DFT results

PBE run on C15 Cr2Nb, (111) in-plane biaxial strain of -1% finished: calculated band gap = 0.00 eV
r2SCAN run on PtCuAl3 (I4mm) finished: calculated band gap = 0.00 eV
GW (G0W0 from PBE) run on MgTe (P63/mmc), at 2 GPa finished: calculated band gap = 1.66 eV [measured: MgTe (phase not stated) at ambient pressure: band gap = 3.6 eV]
BLYP+D3 run on Ge3KP3 (Pmc21), (001) in-plane biaxial strain of +2.4% finished: calculated band gap = 1.12 eV
PBEsol run on ordered Si0.5Ge0.25Sn0.25 (P-4m2), (001) in-plane biaxial strain of -1.2% finished: calculated band gap = 0.17 eV
PBE+D3(BJ) run on AlAs3Ga2 (P3m1) finished: calculated band gap = 0.76 eV
rSCAN run on Ca2F2Fe2OS2 (I4/mmm) finished: calculated band gap = 0.00 eV
rev-vdW-DF2 run on MoSSe (P-3m1), uniaxial [11-20] strain of -1.5%, laterally clamped finished: calculated band gap = 0.81 eV [measured: MoSSe (Janus 1H monolayer, P3m1): optical gap = 1.75 eV (monolayer, 77 K, photoluminescence)]
HSE06 run on Pb4SnS2Te3 (C2/m), +1% biaxial strain in the (001) plane, other dimensions held finished: calculated band gap = 0.44 eV
PBEsol run on LuO7ScSi2 (C2) finished: calculated band gap = 4.56 eV
PBEsol run on AuSb, two-dimensional (2D) nanosheet finished: calculated band gap = 0.00 eV
r2SCAN run on HfO8Ti2V (P-4m2) finished: calculated band gap = 0.00 eV
HSE06 run on As3Ga2In (I-4m2) finished: calculated band gap = 0.88 eV
HSE06@PBE run on BN (Fmm2), -2.4% biaxial strain in the (010) plane finished: calculated band gap = 4.75 eV [measured: unstrained BN (hexagonal (α-BN), P63/mmc): band gap = 6.0 eV (approximate)]
rev-vdW-DF2 run on S2SnTe2Zr, two-dimensional (2D) nanosheet, biaxial in-plane strain ε = +0.75% finished: calculated band gap = 0.00 eV
HSE06@PBE run on AlAs4B3 (Pmm2) finished: calculated band gap = 0.65 eV